DFT results

PBEsol predicts that AgBiIn$_6$ in P4/mmm has a volume of 25 Å³ per atom. PBEsol gives Al2InSi3C3N3 in P31m a volume of 11 Å³ per atom. Measurements on Pd3Ti2 (Cmcm) find a volume of 15.33 Å³/atom (diffraction). SevenNet-0 (machine-learned potential) predicts that Pd$_3$Ti$_2$ in Cmcm has a volume of 16 Å³ per atom. r²SCAN predicts that AlGaIn2Se6 in C2/c, No. 15 has a volume of 27 Å³ per atom. PET-MAD-S 1.6 (machine-learned potential) predicts that Ra2ZrO4 in I4/mmm has a volume of 18 Å³ per atom. PET-OMat-S (machine-learned potential) predicts that CrMo$_2$N$_4$W in P$\bar{6}$m2 has a volume of 10 Å³ per atom. PET-OMat-S+D3(BJ) (machine-learned potential) predicts that AuCs$_2$CuI$_6$ in I4/mmm has a volume of 39 Å³ per atom. r²SCAN predicts that In$_2$MgPdPt$_2$Zr$_3$ in Amm2 has a volume of 19 Å³ per atom. In the lab, CoB (Pnma) shows a volume of 7.86 Å³/atom (diffraction). PET-OMat-S (machine-learned potential) gives cobalt monoboride (CoB) in Pnma a volume of 8 Å³ per atom. r²SCAN predicts that B$_2$Ba$_2$CaSe$_6$ in C2/m has a volume of 28 Å³ per atom. PBEsol gives AlNbTaW$_5$ in Pm a volume of 16 Å³ per atom. rev-vdW-DF2 gives Si$_2$Ta$_3$V$_3$ in R32 a volume of 15 Å³ per atom. PBEsol predicts that AlRe$_8$Zr$_3$ in P3m1 has a volume of 17 Å³ per atom. PBEsol predicts that MgO$_6$Si$_2$Zn in C2/c has a volume of 11 Å³ per atom. rev-vdW-DF2 gives Te$_8$TiWZr$_2$ in C2/m a volume of 27 Å³ per atom. r²SCAN gives Fr2NaAgS2 in C2/m a volume of 36 Å³ per atom. rev-vdW-DF2 predicts that Bi$_2$S$_2$Sb$_2$Se$_3$Te in Cm has a volume of 28 Å³ per atom. MACE-MPA-0 (machine-learned potential) predicts that AuCuSn in I4/mmm has a volume of 19 Å³ per atom. PET-OMAD-S (machine-learned potential) gives GaPd$_2$Y in Pnma a volume of 18 Å³ per atom. r²SCAN-L gives V6TeSe in Pm-3 a volume of 14 Å³ per atom. HSE06 predicts that Ga$_2$Hf$_5$O$_2$Zr in Amm2 has a volume of 16 Å³ per atom. WC predicts that BaPdS$_2$ in Cmcm has a volume of 25 Å³ per atom. PBEsol gives Ag$_2$BiPSr$_2$ in P3m1 a volume of 26 Å³ per atom. PBEsol predicts that ZrMnZn3Cu in R3m has a volume of 14 Å³ per atom.